DFT results

cubic AgPd6Pt in Fm-3m
functional: r2SCAN+SOC
volume: 15.2 Å³ per atom

tetragonal GeHf2N4 in I-42d, -2.4% strain applied along the [001] axis
functional: r2SCAN meta-GGA
calculated band gap: 2.02 eV

rhombohedral As7BGa5In in R3m
functional: HSE12s
volume: 22.3 Å³ per atom

orthorhombic InSb (indium(III) antimonide) in Cmc2_1
functional: r2SCAN+D4+SOC
calculated band gap: 0.00 eV
experimental value: InSb (zinc blende, F-43m): band gap 0.23 eV (literature experimental data extrapolated to 0 K)